Computed values

Q: What does WC give for K3Cl2I (P-6m2)?
A: The computed band gap is 3.52 eV.

Task: estimate the GLLB-SC result for Pb2SnSe2Te (I4mm).
Answer: computed band gap 0.45 eV

Experiment gives MgSe (F-43m) a band gap of 4.05 eV (zinc blende, 300 K).
Q: What does HSE06@PBE give for zinc-blende MgSe (F-43m)?
A: The computed band gap is 3.56 eV.

Q: What does LDA give for LiBiNF (P3m1)?
A: The computed band gap is 1.43 eV.

Task: estimate the r²SCAN result for Zn2SnGeO6 (R3) (at 4 GPa).
Answer: computed band gap 2.64 eV

Task: estimate the r2SCAN+rVV10 result for NaGaSeTe (P63mc) (on the lattice of InGaSeTe).
Answer: computed band gap 0.00 eV

Q: What does PBE+D3(BJ) give for ZnSiN2 (zinc silicon nitride) (P3m1)?
A: The computed band gap is 0.73 eV.

Measurements on HfSe2 (P-3m1) find a band gap of 1.1 eV.
Task: estimate the HSE06@PBE result for CdI2-type hafnium diselenide.
Answer: computed band gap 1.04 eV